Calculations on the (0001) surface plane of Pt2Ga2Sn intermetallic (P6_3/mmc) with learned potential, on a structure that it relaxed and DFT didn't yield a ΔE_ads of C* (MLFF energy, MLFF-optimised geometry) of 4.40 eV, a CH3 adsorption energy from relaxation with a machine-learned potential of 0.81 eV and an adsorption energy difference E_ads(C) − E_ads(CH3) from MLIP relaxations of 3.59 eV. With r2SCAN+rVV10, we obtain for MgI2 (magnesium iodide) (P4_2/nmc) a mass density of 3.85 g/cm3, an energy relative to competing phases of 67 meV atom⁻¹ and an E_coh of 2.71 eV per atom. When MgI2 (P-3m1) is measured, the density is 4.4 g/cm³ and the cohesive energy is 180 kcal/mol. Calculations on Ti5Sb3 (titanium antimonide) (I4/mcm) with r2SCAN yield a mass density of 6.72 g/cm3, an E_coh of 4.40 eV per atom and a density of states at the Fermi level of 0.922 per eV per atom. Calculations on the (3-1-21) surface of Ni3RhGa3Ge (R3) with r2SCAN (remark: on the NiRhGa2 side of (3−1−21), nearest to Ni and Rh) yield a r²SCAN co-adsorption energy of adjacent CH4 fragments of 0.37 eV. With our DFT code (PBEsol), we obtain for Si: the Si(001) surface with 2 P and 2 H added, structure fa1320 an energy referenced to the starting point of 0.15 eV. Calculations on Li5Pd8Pb3 intermetallic (Pm-3m) with r2SCAN+rVV10 yield an enthalpy of formation of -0.4 eV per atom. Calculations on TlBiCl6 (R3) with optB86b-vdW yield a mass density of 4.42 g/cm3 and an energy relative to competing phases of 4 meV atom⁻¹. Calculations on BAs with Be impurities at 10^20.05 cm⁻³, grown at 900 °C under conditions corresponding to 0.5 on a scale from anion-poor (0) to anion-rich (1) with our DFT code (r2SCAN) yield a log₁₀ of the hole density in cm⁻³ of 20.05, an acceptor level EA of 0.0464 eV, a log₁₀(solubility/cm⁻³) of 19.52 and a supersaturation of the dopant of 0.265 eV. With r2SCAN+rVV10, we obtain for cubic barium fluoride (Fm-3m) a theoretical minimum direct energy gap of 7.42 eV. As measured, it has a smallest direct gap of 11.0 eV (far-UV reflectance). With HSE06, we obtain for GeS (Pca21) a theoretical minimum direct energy gap of 1.27 eV. In the lab, GeS (Pnma) shows a smallest direct gap of 1.59 eV (single crystal, 295 K, photoreflectance). With VASP (PBEsol), we obtain for Zn-doped InP (1.1×10¹⁵ cm⁻³) under +0.55% strain (remark: the next with an even envelope) a splitting ΔE to the next level of 22.3 meV. With r2SCAN+rVV10, we obtain for the (100) surface plane of NbSnSb (niobium tin antimonide) (Fmmm) a surface energy γ of 1.4 J/m².